## β-Si3N4 [P63/m], at 9 GPa
PET-MAD-S 1.6 (machine-learned potential) results
mean κ_lat (T = 300 K): 151.0 W/m-K
lattice thermal conductivity perpendicular to the c axis at 300 K: 95.73 W/m-K
c-axis component of the lattice thermal conductivity tensor at 300 K: 261.4 W/m-K
average κL at 300 K (isotopically pure): 157.8 W/m-K
expt.: Si3N4 (P63/m) at ambient pressure: thermal conductivity 30 W/(m K) (ceramic, hot-pressed with sintering aids), thermal conductivity 69 W/(m K) (in the basal plane, 300 K); Si3N4 (β, P63/m) at ambient pressure: thermal conductivity 180 W/(m K) (along c, individual grain in sintered ceramic, thermoreflectance microscopy)

## AlInP₂ [P3m1, trigonal], +1.5% biaxial strain in the (0001) plane
PET-MAD-S 1.6+D3(BJ) (machine-learned potential) results
mean κ_lat (T = 300 K): 37.74 W/m-K
lattice thermal conductivity perpendicular to the c axis at 300 K: 43.74 W/m-K
c-axis component of the lattice thermal conductivity tensor at 300 K: 25.74 W/m-K
average κL at 300 K (isotopically pure): 37.88 W/m-K

## PbFCl-type BaFBr
PET-OMAD-S (machine-learned potential) results
mean κ_lat (T = 300 K): 1.859 W/m-K
lattice thermal conductivity perpendicular to the c axis at 300 K: 2.091 W/m-K
c-axis component of the lattice thermal conductivity tensor at 300 K: 1.395 W/m-K
average κL at 300 K (isotopically pure): 1.867 W/m-K

## perovskite KMgF3 [Pm-3m]
r²SCAN results
mean κ_lat (T = 300 K): 7.155 W/m-K
average κL at 300 K (isotopically pure): 7.220 W/m-K
expt.: thermal conductivity 10 W/(m K) (295 K)

## AlBAs₂ [P4̄m2, tetragonal], -0.5% biaxial strain in the (001) plane
PET-OMAD-S+D3(BJ) (machine-learned potential) results
mean κ_lat (T = 300 K): 77.99 W/m-K
lattice thermal conductivity perpendicular to the c axis at 300 K: 85.95 W/m-K
c-axis component of the lattice thermal conductivity tensor at 300 K: 62.08 W/m-K
average κL at 300 K (isotopically pure): 78.94 W/m-K

## SrO [P6₃/mmc, hexagonal]
r²SCAN results
mean κ_lat (T = 300 K): 8.889 W/m-K
lattice thermal conductivity perpendicular to the c axis at 300 K: 8.507 W/m-K
c-axis component of the lattice thermal conductivity tensor at 300 K: 9.655 W/m-K
average κL at 300 K (isotopically pure): 8.917 W/m-K
expt.: SrO (Fm-3m): thermal conductivity 10 W/(m K) (ceramic, 298 K), thermal conductivity 10 W/(m K) (300 K)

## ZnBaO₂ [Cmcm, orthorhombic], at 10 GPa
PET-OMat-S (machine-learned potential) results
mean κ_lat (T = 300 K): 6.512 W/m-K
average κL at 300 K (isotopically pure): 6.578 W/m-K

## AgInS2 [P-4m2]
PET-OMAD-S (machine-learned potential) results
mean κ_lat (T = 300 K): 1.905 W/m-K
lattice thermal conductivity perpendicular to the c axis at 300 K: 2.119 W/m-K
c-axis component of the lattice thermal conductivity tensor at 300 K: 1.477 W/m-K
average κL at 300 K (isotopically pure): 1.911 W/m-K

## Ga2SbAs [R3m], 4 + 4 superlattice
GGA-PBEsol results
mean κ_lat (T = 300 K): 15.09 W/m-K
lattice thermal conductivity perpendicular to the c axis at 300 K: 16.67 W/m-K
c-axis component of the lattice thermal conductivity tensor at 300 K: 11.95 W/m-K
average κL at 300 K (isotopically pure): 15.35 W/m-K

## MgZn2S2Se [I-4m2], +0.75% shear strain between [110] and [001]
r²SCAN results
mean κ_lat (T = 300 K): 11.87 W/m-K
lattice thermal conductivity perpendicular to the c axis at 300 K: 13.12 W/m-K
average κL at 300 K (isotopically pure): 12.27 W/m-K

## Al₂GaAs₂Sb [I4̄m2, tetragonal], +2.25% uniaxial strain along [100]
PET-OMat-S (machine-learned potential) results
mean κ_lat (T = 300 K): 24.59 W/m-K
lattice thermal conductivity perpendicular to the c axis at 300 K: 27.58 W/m-K
average κL at 300 K (isotopically pure): 24.95 W/m-K

## Sr2PbO4-type SnCd₂O₄
PET-MAD-S 1.6+D3(BJ) (machine-learned potential) results
mean κ_lat (T = 300 K): 7.538 W/m-K
average κL at 300 K (isotopically pure): 7.634 W/m-K

## AlGaPAs [R3m, rhombohedral]
PET-OMAD-S (machine-learned potential) results
mean κ_lat (T = 300 K): 39.11 W/m-K
lattice thermal conductivity perpendicular to the c axis at 300 K: 40.68 W/m-K
c-axis component of the lattice thermal conductivity tensor at 300 K: 35.97 W/m-K
average κL at 300 K (isotopically pure): 39.92 W/m-K

## YLaO₃ [R3̄, rhombohedral]
PET-OMat-S+D3(BJ) (machine-learned potential) results
mean κ_lat (T = 300 K): 6.409 W/m-K
lattice thermal conductivity perpendicular to the c axis at 300 K: 6.565 W/m-K
c-axis component of the lattice thermal conductivity tensor at 300 K: 6.097 W/m-K
average κL at 300 K (isotopically pure): 6.410 W/m-K

## Al₄GaN₅ [I4/m, tetragonal], +0.5% uniaxial strain along [001]
PET-OMAD-S (machine-learned potential) results
mean κ_lat (T = 300 K): 24.25 W/m-K
lattice thermal conductivity perpendicular to the c axis at 300 K: 23.23 W/m-K
c-axis component of the lattice thermal conductivity tensor at 300 K: 26.29 W/m-K
average κL at 300 K (isotopically pure): 24.41 W/m-K

## GaO [Immm, orthorhombic]
PET-OMAD-S (machine-learned potential) results
mean κ_lat (T = 300 K): 11.86 W/m-K
average κL at 300 K (isotopically pure): 11.94 W/m-K